Calculated properties

| compound | space group | system | method | calculated energy gap [eV] | experimental value |
|---|---|---|---|---|---|
| rhombohedral SnSiO4 | R-3m | pressurized to 4 GPa | HSE06@PBE | 5.05 | - |
| hexagonal WMoS4 | P-6m2 | pressurized to 4 GPa | GW (G₀W₀@PBE) | 1.15 | WMoS4 (alloy, P63/mmc) at ambient pressure: band gap 1.4 eV (photoluminescence at ambient conditions) |